Crystal	Symmetry	Case	Functional	Remark	Result	lab value
α-Mg	-	-	LDA (VWN)	-	bulk resistivity × MFP, basal plane 9.519 10⁻¹⁶ Ω m²; ρλ figure of merit for c-axis transport 8.513 10⁻¹⁶ Ω m²	-
Ir$_{2}$Sb	Fm-3m, #225	-	PBEsol	-	Debye temperature Θ$_{D}$ from the average sound velocity 269.4 K	-
K$_{3}$Cl$_{2}$Br	P-3m1, #164	-	r²SCAN	-	calculated minimum direct band gap 5.279 eV	-
delta′-NbN	P6$_{3}$/mmc, #194	-	LDA	doubtful	mean magnitude of the group velocity on the Fermi surface 4.718 10⁵ m/s	-
KLiTe2	P63/mmc	at 1 GPa	PBE	-	volumetric change -5.540 %	-
BiSbSeTe$_{2}$	Imm2, #44	-	r2SCAN+D3(BJ)	-	calculated bandgap 0.00 eV	-
trigonal Te	P3221	+1.6% uniaxial strain along [11-20]	LDA	doubtful: the gap is so narrow that the bands may be crossed or inverted	calculated minimum direct band gap 0.028 eV	unstrained Te (P3121): band gap 0.33 eV
Li2Ti3VO8	P63mc	-	r²SCAN	-	highest spin magnetic moment among all atomic sites 2.350 Bohr magnetons	-
Pt2Al3	P-3m1	at 4 GPa	MEAM (force field)	-	average volume per atom 15.9 Å³ per atom	-
InGa	Aem2	+2.4% uniaxial strain along [001], other dimensions held	PBEsol+D3(BJ)	-	electronic density of states near the Fermi level (within about 0.2 eV) 0.229 states/eV per atom	-
AgGeF$_{6}$	P-1, #2	-	WC	-	average volume per atom 12.6 Å³ per atom	-
wurtzite GaP	-	-	MACE-MPA-0 (machine-learned potential)	-	average volume per atom 21.0 Å³ per atom	GaP (F-43m): volume 20.24 Å³/atom (diffraction)
V$_{2}$CoNiSi$_{8}$	R3m, #160	-	PBE	-	volumetric mass density 4.361 g/cc; average nearest-neighbor distance 2.356 Å; cell length a 3.650 Å; lattice parameter c 43.98 Å; average of the 8 shortest interatomic distances from the V site 2.560 Å	-
InCuSn	I4/mmm, #139	-	PET-MAD-S 1.6 (machine-learned potential)	-	Voigt–Reuss–Hill shear modulus 18.71 GPa; Young's modulus (Voigt–Reuss–Hill average) 50.96 GPa; stiffness matrix element C11 88.30 GPa; stiffness matrix element C12 47.52 GPa; stiffness matrix element C13 42.59 GPa; stiffness matrix element C33 113.9 GPa	-
YSc$_{2}$N$_{3}$	P-3m1, #164	-	PBE	-	incompressibility 181 GPa	-
TiNb2TaC4	P2/m	+3.6% uniaxial strain along [010]	r²SCAN	-	electronic density of states near the Fermi level (within about 0.2 eV) 0.340 states/eV per atom; strain energy per atom 21.10 meV per atom; uniaxial stress (+ tensile, − compressive) 16.35 GPa	-
BaZrSi$_{2}$	Amm2, #38	-	MACE-MPA-0 (machine-learned potential)	-	average volume per atom 26.2 Å³ per atom	-
layered hexagonal AlN	P63/mmc	at 10 GPa	HSE06@PBE	-	calculated bandgap 5.09 eV	AlN (2H, P63mc) at ambient pressure: band gap 6.2 eV (300 K)
vacancy-ordered double perovskite cesium chloroplatinate	Fm-3m	-	PBE	-	calculated minimum direct band gap 1.965 eV	optical gap 2.16 eV (powder)
Fe3NO4F3	R3	-	PBE+U	-	average volume per atom 16.5 Å³ per atom	-
SnO2	P6222	-	r²SCAN	doubtful: it includes the strain energy of another functional's geometry	formation energy from the elements -1.38 eV/atom	SnO2 (tetragonal, P42/mnm): formation enthalpy -577.6 kJ/mol (298.15 K)
BiInN2	P4/mmm	-	PET-MAD-S 1.6 (machine-learned potential)	-	average volume per atom 14.7 Å³ per atom	-
ScTaO$_{4}$	Cmmm, #65	-1% biaxial strain in the (100) plane	PBEsol	-	low-frequency dielectric constant 50.0	-
RhCuAl	P3m1, #156	at 9 GPa	AM05	-	electronic density of states near the Fermi level (within about 0.2 eV) 0.440 states/eV per atom; mean magnitude of the group velocity on the Fermi surface 5.642 10⁵ m/s	-